First-principles data

At the SevenNet-l3i5 (machine-learned potential) level, tetragonal Ba2SnPbO6 [P4/mmm] (1/1 superlattice) shows a bulk modulus of 116 GPa. According to hybrid DFT (HSE06), tetragonal lanthanum vanadate has a calculated band gap of 4.55 eV. When LaVO4 (monoclinic monazite, P21/c) is measured, the band gap is 3.4 eV (powder, 300 K, diffuse reflectance). According to DFT-PBEsol, InSn [P-6m2] (3 + 3 superlattice) has a density of states within about 0.4 eV of the Fermi level of 0.541 states/eV per atom. At the DFT (r2SCAN) level, tetragonal ordered Mo0.5W0.5Ni3 [P4/mmm] (1/1 superlattice) shows a volume of 11.8 Å³ per atom. At the EAM (force field) level, Zr4Co4NiPd [Pmmm] (1 + 1 superlattice) shows a bulk modulus of 152 GPa. According to DFT-PBEsol, orthorhombic In8TeSeS2 [Pmm2] (2/2 superlattice) has a volume of 25.9 Å³ per atom. According to MACE-MPA-0 (machine-learned potential), monoclinic ordered Mg0.5Cd0.5Te [C2/m] has an energy of formation of -0.55 eV per atom. According to DFT (r2SCAN), tetragonal LaAg2AlIn [I4mm] (3/3 superlattice) has a volume of 23.1 Å³ per atom. According to hybrid DFT (HSE06), Fe2CoNi2Ir7 [Cmm2] (2 + 2 superlattice) has a net moment of 1.00 μB per atom. At the mBEEF level, TiMoS2Te2 [P3m1] shows a density of states within about 0.4 eV of the Fermi level of 0.335 states/eV per atom. At the DFT-PBEsol level, tetragonal BaPdAgBiSb [P4/nmm] (1/1 superlattice) shows an energy of formation of -0.65 eV per atom. At the HSE12 level, ScAgCuIn [F-43m] shows a bulk modulus of 96 GPa.